Ti3Ag in Pm-3n, -1% biaxial strain in the (001) plane
functional: r2SCAN
volume: 16.5 Å³ per atom
measured: unstrained Ti3Ag (P4/mmm): volume 17.31 Å³/atom (diffraction)

tetragonal Sc₄RuCo in No. 97
functional: SOGGA
volume: 18.5 Å³ per atom

tetragonal GaAl₂P₃ in No. 119
functional: MS-B86bl
volume: 20.8 Å³ per atom

cubic Pd₂NiSn in No. 225
functional: HSE06
volume: 15.0 Å³ per atom

monoclinic GaAl₂InPAs₃ in No. 6
functional: r²SCAN-L
volume: 23.5 Å³ per atom

monoclinic Ti₄GaSn in No. 12
functional: r²SCAN+SOC
volume: 17.2 Å³ per atom

monoclinic Ag₄In in No. 12
functional: PET-MAD-S 1.6 (machine-learned potential)
remark: doubtful
volume: 18.2 Å³ per atom

CaO (calcia), +1% biaxial strain in the (110) plane
functional: BLYP+D3
volume: 14.0 Å³ per atom
measured: unstrained CaO (Fm-3m): volume 13.91 Å³/atom (diffraction)

Sc2In3AlN6 in Cmmm
functional: PET-OMAD-S (machine-learned potential)
volume: 11.5 Å³ per atom

FeCoAl2 in Fm-3m
functional: HSE06
volume: 11.2 Å³ per atom

trigonal Be₃Hg₂ZnSe₆ in No. 156
functional: LC-ωPBE
volume: 21.0 Å³ per atom

monoclinic LuAgSe₂ in No. 10
functional: PET-OMat-S (machine-learned potential)
volume: 25.8 Å³ per atom